Calculated properties

| Formula | Symmetry | Case | Functional | Remark | Result | lab value |
|---|---|---|---|---|---|---|
| CaZn2Al2 | P4/mmm | - | MACE-MPA-0 (machine-learned potential) | - | bulk modulus K 58 GPa | - |
| AuZr₂B₂ | Cmmm | cell parameters taken from Ti₂AuB₂ | r²SCAN | - | ⟨d_NN⟩ 2.127 Å; average nearest-neighbor distance at the 6-coordinate Zr site 2.408 Å | - |
| CuInSe2 | P3m1 | - | N12 | - | volume 24.4 Å³/atom | CuInSe2 (I-42d): volume = 24.26 Å³/atom (diffraction) |
| Ga₂AlIn₂P₄As | Cm | - | r²SCAN | - | harmonic average of the effective mass of holes over crystal directions 0.346 mₑ; max. Γ phonon freq. (computed cell) 425.2 1/cm; enthalpy of mixing ΔH_mix from the Imm2 end members In₂Al₃P₄As and In₂Ga₃P₄As -0.833 meV/atom | - |
| RhNaSe₂ | P3̄m1 | - | GGA-PBEsol | - | lowest zone-centre optic mode frequency (negative when imaginary) 118.5 1/cm | - |
| Na4Ca4AsP3 | P-43m | - | GGA-PBEsol | - | volume 25.7 Å³/atom | - |
| Sr2CoZnO2Se2 | P3m1 | - | r²SCAN | not the ground state | lowest zone-centre optic mode frequency (negative when imaginary) 58.04 1/cm | - |
| Sn₂FeMnLa | I4̄m2 | - | MS1 | not the ground state | total magnetic moment per atom 1.27 μB per atom | - |
| LaZnPN | R3m | - | MACE-MPA-0 (machine-learned potential) | doubtful: it relaxed to a cell whose proportions differ from the given one's by over 8% | C44 20.42 GPa; ν (Hill average) 0.353; polycrystalline longitudinal sound velocity 3.775 km s⁻¹; isotropic aggregate V_S 1.799 km s⁻¹; θ_D from elastic constants 221.2 K | - |
| WZn₂CuAs₄ | I4̄2m | - | GGA-PBEsol | - | volume 21.8 Å³/atom | - |
| Cu₂SrSe₂ | P3̄m1 | - | GAM | - | electron effective mass m* 0.10 mₑ | - |
| MoF₂Cl₂ | P2/c | external pressure of 4.5 GPa | r2SCAN+rVV10 | - | volume 17.2 Å³/atom | - |
| SiO₂ (silica) | P2₁/c | (001) biaxial strain, ε = -2.4% | Vashishta (force field) | - | volume 13.2 Å³/atom | unstrained SiO2 (P3221): volume = 12.56 Å³/atom (diffraction) |
| Ti₂NP | P6₃/mmc | - | r²SCAN | - | electronic DOS in a window of about ±0.2 eV centered on the Fermi energy 0.254 states/eV per atom | - |
| SnTlAlHgBr₄ | Cm | - | PET-MAD-S 1.6 (machine-learned potential) | - | lowest zone-centre optic mode frequency (negative when imaginary) 21.89 1/cm | - |
| Ti₂TaSiC₄ | P3m1 | external pressure of 4.5 GPa | PET-OMat-S (machine-learned potential) | without LO-TO splitting | top zone-centre optical mode 761 1/cm | - |
| TiGeSi₂O₈ | Immm | (001) biaxial strain, ε = -1.6% | MVS | - | calculated band-gap energy 2.30 eV | - |
| Y2AgO2 | I4/mmm | - | MACE-MPA-0 (machine-learned potential) | - | Hill shear modulus 32.23 GPa; Young's modulus (Voigt–Reuss–Hill average) 84.33 GPa; C11 127.0 GPa; C12 55.57 GPa; C13 49.41 GPa; C33 101.4 GPa | - |
| GaNiTi | P6̄2m | (101̄0) biaxial strain, ε = -1% | r2SCAN+SOC | - | volume 13.5 Å³/atom | unstrained GaNiTi (P-62m): volume = 14.08 Å³/atom (diffraction) |
| In₄Co | I4/mmm | - | TM | - | electronic DOS in a window of about ±0.4 eV centered on the Fermi energy 0.797 states/eV per atom | - |
| Ga₂Zr | Cmcm | - | HSE | without LO-TO splitting | top zone-centre optical mode 254 1/cm | - |
| Sn₂Sc₆C | P3̄m1 | - | GGA-PBEsol | - | C33 146.2 GPa; C44 43.96 GPa; ν (Hill average) 0.233; polycrystalline longitudinal sound velocity 5.516 km s⁻¹; isotropic aggregate V_S 3.254 km s⁻¹; θ_D from elastic constants 395.4 K | - |
| 2H delafossite AlAuO₂ | - | - | PET-OMAD-S (machine-learned potential) | - | C44 44.17 GPa; ν (Hill average) 0.309; polycrystalline longitudinal sound velocity 5.538 km s⁻¹; isotropic aggregate V_S 2.911 km s⁻¹; θ_D from elastic constants 435.1 K | - |
| Gd3ScO | Pm-3m | - | LDA+U | not the ground state | electronic DOS in a window of about ±0.2 eV centered on the Fermi energy 0.846 states/eV per atom; spin polarization near E_F -17.26 %; maximum atom-resolved spin moment 6.980 Bohr magnetons | - |
| delafossite copper gallium oxide | - | - | HSE | - | calculated band-gap energy 2.44 eV | band gap = 2.55 eV (powder, optical absorption) |
| SrRa₃S₄ | Cmmm | - | GGA-PBEsol | - | bulk modulus K 45 GPa | - |
| NaCl (sodium chloride) | Cmcm | - | PET-OMat-S (machine-learned potential) | doubtful: it includes the strain energy of another functional's geometry | E_form -1.88 eV per atom | NaCl (phase not stated): formation enthalpy = -2.13 eV/atom (standard enthalpy) |
| Mo2RuAl | P4mm | - | r²SCAN | - | volume 14.8 Å³/atom | - |
| Ta2Ge3 | I4/mmm | - | optPBE-vdW | - | volume 16.9 Å³/atom | - |
| AsNO | Cc | - | r²SCAN | - | volume 14.9 Å³/atom | - |
| RhKS₂ | P3̄m1 | - | AM05 | - | harmonic average of the effective mass of holes over crystal directions 1.300 mₑ | - |
| FeV₃Ti₂ | R3̄m | - | r²SCAN | without LO-TO splitting | top zone-centre optical mode 395 1/cm | - |